Calculated properties

Ba3Ta2O8 (R-3m) | SevenNet-l3i5+D3(BJ) (machine-learned potential) | elastic modulus C44: 20.38 GPa | Γ-point frequency of the computational cell's topmost phonon branch: 855.8 cm^-1 | polycrystalline Poisson's ratio ν (Hill average): 0.344 | vL (polycrystal): 3.999 km s⁻¹ | polycrystalline transverse sound velocity: 1.951 km s⁻¹ | Debye temperature derived from elastic moduli: 250.1 K
Sn4PbSe5 (#139) | PET-OMAD-S (machine-learned potential) | elastic modulus C44: 9.44 GPa | polycrystalline Poisson's ratio ν (Hill average): 0.308 | vL (polycrystal): 3.442 km s⁻¹ | polycrystalline transverse sound velocity: 1.812 km s⁻¹ | Debye temperature derived from elastic moduli: 201.7 K
VInO3 (#161) | PET-OMat-S (machine-learned potential) | elastic modulus C44: 55.92 GPa
CdMg4Se5 (#160) | PET-MAD-S 1.6 (machine-learned potential) | elastic modulus C44: 15.39 GPa | polycrystalline Poisson's ratio ν (Hill average): 0.338 | vL (polycrystal): 4.354 km s⁻¹ | polycrystalline transverse sound velocity: 2.153 km s⁻¹ | Debye temperature derived from elastic moduli: 240.2 K
BiSbSe2Te (R-3m) | SevenNet-0+D3(BJ) (machine-learned potential) | elastic modulus C44: 16.07 GPa | polycrystalline Poisson's ratio ν (Hill average): 0.355
GaAlP2 (P-4m2) | DFT (PBE) | elastic modulus C44: 62.00 GPa | polycrystalline Poisson's ratio ν (Hill average): 0.246 | vL (polycrystal): 6.780 km s⁻¹ | polycrystalline transverse sound velocity: 3.937 km s⁻¹ | Debye temperature derived from elastic moduli: 472.2 K
tetragonal SrTiO3 (I4/mcm) | DFT (PBEsol) | elastic modulus C44: 81.18 GPa | polycrystalline Poisson's ratio ν (Hill average): 0.271 | vL (polycrystal): 7.784 km s⁻¹ | polycrystalline transverse sound velocity: 4.365 km s⁻¹ | Debye temperature derived from elastic moduli: 636.1 K [experiment: Debye temperature = 513 K (single crystal, calorimetric, low-temperature specific heat); SrTiO3 (Pm-3m): Poisson's ratio = 0.23; SrTiO3 (perovskite structure, Pm-3m): longitudinal speed of sound = 8.03 km/s (polycrystal); SrTiO3 (perovskite, Pm-3m): transverse speed of sound = 4.77 km/s (isotropic aggregate value)]
Ca2Rb5As3 (#139) | DFT (PBE) (remark: doubtful) | elastic modulus C44: 8.89 GPa | polycrystalline Poisson's ratio ν (Hill average): 0.246 | vL (polycrystal): 3.148 km s⁻¹ | polycrystalline transverse sound velocity: 1.828 km s⁻¹ | Debye temperature derived from elastic moduli: 180.5 K
Cd2PI (#160) | DFT (PBEsol) | elastic modulus C44: 2.95 GPa
Bi2AuAgSr2 (#187) | PET-OMAD-S (machine-learned potential) | elastic modulus C44: 19.72 GPa | polycrystalline Poisson's ratio ν (Hill average): 0.264 | vL (polycrystal): 2.928 km s⁻¹ | polycrystalline transverse sound velocity: 1.658 km s⁻¹ | Debye temperature derived from elastic moduli: 178.8 K
Pb2CGe (#160) | PET-MAD-S 1.6 (machine-learned potential) | elastic modulus C44: 21.89 GPa
In4AlAs2Sb3 (R3m) | PET-OMat-S+D3(BJ) (machine-learned potential) | elastic modulus C44: 18.07 GPa
Zn3HgCdS5 (#160) | PET-OMat-S (machine-learned potential) | elastic modulus C44: 22.39 GPa | polycrystalline Poisson's ratio ν (Hill average): 0.318 | vL (polycrystal): 4.339 km s⁻¹ | polycrystalline transverse sound velocity: 2.240 km s⁻¹ | Debye temperature derived from elastic moduli: 264.0 K
Pt3Ti3Ge2Si (#156) | PET-OMat-S (machine-learned potential) | elastic modulus C44: 52.63 GPa
GeSb2STe3 (#160) | DFT-LDA | elastic modulus C44: 38.78 GPa | polycrystalline Poisson's ratio ν (Hill average): 0.243
Rb4HCl3 (#123) | PET-MAD-S 1.6 (machine-learned potential) | elastic modulus C44: 6.04 GPa
CdZn2SeTe2 (P3m1) | PET-MAD-S 1.6 (machine-learned potential) | elastic modulus C44: 17.48 GPa | polycrystalline Poisson's ratio ν (Hill average): 0.310 | vL (polycrystal): 3.581 km s⁻¹ | polycrystalline transverse sound velocity: 1.880 km s⁻¹ | Debye temperature derived from elastic moduli: 204.7 K
TiNbN2 (P-6m2) | MACE-MPA-0 (machine-learned potential) | elastic modulus C44: 72.87 GPa
AlRu3W3Si2 (#189) | PET-OMat-S (machine-learned potential) | elastic modulus C44: 91.17 GPa | Γ-point frequency of the computational cell's topmost phonon branch: 437.7 cm^-1
Cd5SSe2Te2 (#160) | PET-MAD-S 1.6 (machine-learned potential) | elastic modulus C44: 13.41 GPa | polycrystalline Poisson's ratio ν (Hill average): 0.345 | vL (polycrystal): 3.438 km s⁻¹ | polycrystalline transverse sound velocity: 1.671 km s⁻¹ | Debye temperature derived from elastic moduli: 178.9 K
WTiTe8 (#89) | PET-MAD-S 1.6 (machine-learned potential) | elastic modulus C44: 6.97 GPa | polycrystalline Poisson's ratio ν (Hill average): 0.250 | vL (polycrystal): 2.684 km s⁻¹ | polycrystalline transverse sound velocity: 1.551 km s⁻¹ | Debye temperature derived from elastic moduli: 165.1 K
Hf2CO (R-3m) | MACE-MPA-0 (machine-learned potential) | elastic modulus C44: 93.08 GPa
HfZrN2 (P-6m2) | PET-OMAD-S (machine-learned potential) | elastic modulus C44: 140.3 GPa
Nb4Zr3HfN8 (#187) | PET-MAD-S 1.6 (machine-learned potential) | elastic modulus C44: 160.7 GPa | Γ-point frequency of the computational cell's topmost phonon branch: 669.3 cm^-1 | enthalpy of mixing ΔH_mix from the P-6m2 end members HfNbN2 and ZrNbN2: -0.827 meV per atom | polycrystalline Poisson's ratio ν (Hill average): 0.208 | vL (polycrystal): 7.444 km s⁻¹ | polycrystalline transverse sound velocity: 4.521 km s⁻¹